First-principles data

Crystal  Space group  System  Functional  Remark  Result  lab value
Ti2ZnAl3  P63/mmc  (10-10) surface, 8.9 Å film  PBEsol  -  N(E) within ~0.2 eV of EF 0.922 states/eV per atom  -
Sc2Rh5B2Ge  P4/mbm, no. 127  Si substituting for Ge, 1 out of 4  r2SCAN+SOC  -  N(E) within ~0.4 eV of EF 0.249 states/eV per atom  -
Cu3Nb2O8  P-1, no. 2  (001) facet, film 11.5 angstroms in thickness  r2SCAN  not the ground state  theoretical band gap 0.83 eV  Cu3Nb2O8 (P-1): band gap = 2.5 eV (film, 145 nm, 295 K, UV-vis absorption edge)
Ba2TmCu3O6  P4/mmm, no. 123  (101) facet, film 7.3 angstroms in thickness  PBEsol  -  mean NN distance 2.009 Å; slab thickness between the outermost nuclei 5.928 Å; shortest interatomic distance 1.773 Å  -
MnPt2Zn8  Immm, no. 71  (010) facet, film 7.0 angstroms in thickness  r2SCAN  not the ground state  E_vac − EF 4.37 eV  -
Au2AgZn4  R-3m, no. 166  (0001) facet, film 13.8 angstroms in thickness  HSE06  doubtful: it includes the strain energy of another functional's geometry  specific surface energy 0.85 J/m²  -
WRu2Zn  P4/mmm  (110) surface, 8.6 Å film  HSE06  -  theoretical band gap 0.00 eV  -
ordered InAs0.5Sb0.5  P1, no. 1  Ge substituting for Sb (site 1 of 2), 1 out of 8  LDA  doubtful: it includes the strain energy of another functional's geometry  ΔE_sub 0.78 eV  -
La4RhIn  C2/c, no. 15  (001) facet, film 5.6 angstroms in thickness  PBEsol  -  N(E) within ~0.2 eV of EF 1.290 states/eV per atom  -
CaPb3Mo2O10  Pmm2, no. 25  -  r2SCAN+rVV10  -  E_f -1.98 eV atom⁻¹  -
ordered K0.5Li0.5CuCl2  I222, no. 23  (001) facet, film 4.0 angstroms in thickness  HSE06  -  theoretical band gap 4.35 eV  -
La4AuAg2In  R-3m  Tl substituting for In, 1 in 4  r2SCAN  -  lattice parameter a 5.432 Å; lattice constant c 26.55 Å; average of the 14 shortest interatomic distances from the doping site 3.549 Å; volume change per atom 0.073 %  -